α-lithium nitride, +2% (0001) biaxial strain, out-of-plane dimension fixed | DFT (PBE) (remark: doubtful) | total (electronic + ionic) dielectric constant 11.9; vs expt.: unstrained Li3N (P6/mmm): static permittivity 10.5 (in the basal plane, infrared reflectivity)
Ga4N3As (space group #156), +3% strain applied along the [1-100] axis | DFT-LDA | V/N 13.6 Å3/atom
ordered Zn0.75Hg0.25Se0.25S0.25Te0.5 (space group #156) | Stillinger-Weber (force field) | K_0 75 GPa
GaH2F (space group #123) | HSE03 | calculated band gap 0.00 eV
Pd3PtGe2Ga2 (space group #6) | SevenNet-l3i5 (machine-learned potential) | polycrystalline shear modulus in the Voigt-Reuss-Hill approximation 22.65 GPa | VRH Young's modulus 63.68 GPa
SnSSe, sheet | DFT (PBE) | mean nearest-neighbour (NN) spacing 2.640 angstrom | vertical height h between the lowest and highest atoms 3.237 angstrom | cell parameter a 3.782 angstrom | lattice constant b 6.535 angstrom | mean distance between the tin site and the 6 closest atoms 2.668 angstrom
HfGe (space group #216) | DFT (PBEsol) (remark: without LO-TO splitting) | highest Γ-point phonon frequency 206 1/cm
CrZrHfN3 (space group #44), under 6 GPa | DFT (PBEsol) (remark: doubtful) | cell parameter a 3.006 angstrom | lattice constant b 3.523 angstrom | lattice parameter c 11.83 angstrom | density 9.647 g/cc | mean nearest-neighbour (NN) spacing 1.970 angstrom | shortest center-to-vertex distance in the Cr coordination polyhedron 1.761 angstrom
WVP2Cl2 (space group P-6m2), on the lattice of WMoP2Cl2 | rev-vdW-DF2 | mean nearest-neighbour (NN) spacing 2.487 angstrom | mean distance between the vanadium site and the 6 closest atoms 2.434 angstrom
Ge2Bi2Te5 (space group Cm), +2% biaxial strain in the (100) plane, other dimensions held | PBE0@PBE (remark: doubtful: the step to a band edge, which was taken from another method's bands, may not hold here) | calculated band gap 1.27 eV
wurtzite gallium arsenide (space group #186) | RPBE (remark: doubtful: the gap is so narrow that the bands may be crossed or inverted) | calculated band gap 0.08 eV; vs expt.: GaAs (phase not stated): band gap 1.43 eV (near room temperature)
Sn2Hf2S7Se (space group P3m1) | PET-OMat-S+D3(BJ) (machine-learned potential) | V/N 22.5 Å3/atom
As3N5 (space group #44), +1.2% (100) biaxial strain | r2SCAN+rVV10 | V/N 11.4 Å3/atom
beta-HGaO2 (space group #31) | optB88-vdW | calculated band gap 3.37 eV; vs expt.: HGaO2 (Pnma): band gap 5.27 eV (film)
VPtTe4 (space group P2/m) | LAK | magnetic moment 0.30 μB per atom
ordered Zr0.25Ti0.75Si (space group #11) | DFT (PBEsol) | density of states N(E) averaged over approximately E_F ± 0.4 eV 0.388 states/eV per atom
MgAl2HfO6 (space group P4/mmm) | rev-vdW-DF2 | calculated band gap 2.13 eV
InAlO3 (space group R32) | r2SCAN meta-GGA | conduction-band effective mass 0.29 m₀
rocksalt yttrium antimonide (space group #225) | CHGNet 0.3.0 (machine-learned potential) | V/N 30.0 Å3/atom; vs expt.: volume 29.28 Å³/atom (diffraction)
cubic perovskite cesium calcium fluoride | PBE0@PBE | calculated band gap 10.06 eV
Al3Cu2Ru5 (space group #10), under 10 GPa | PW91 | density of states N(E) averaged over approximately E_F ± 0.2 eV 1.029 states/eV per atom
PtNi3Si4 (space group R3), at 6 GPa | DFT-LDA | cell parameter a 6.415 angstrom | lattice parameter c 7.751 angstrom | density 8.718 g/cc | mean nearest-neighbour (NN) spacing 2.326 angstrom | shortest center-to-vertex distance in the Ni coordination polyhedron 2.304 angstrom | maximum first-shell Ni–neighbour separation r_max 2.884 angstrom
ordered Zr0.25Ti0.75Se2 (space group #65) | DFT (PBE) | calculated band gap 0.00 eV
ordered CsPbBr2.5I0.5 (space group #65), +0.8% (010) biaxial strain | DFT (PBEsol) | maximum first-shell I–neighbour separation r_max 3.125 angstrom | ε_zz (z normal to the (010) plane) -0.215 %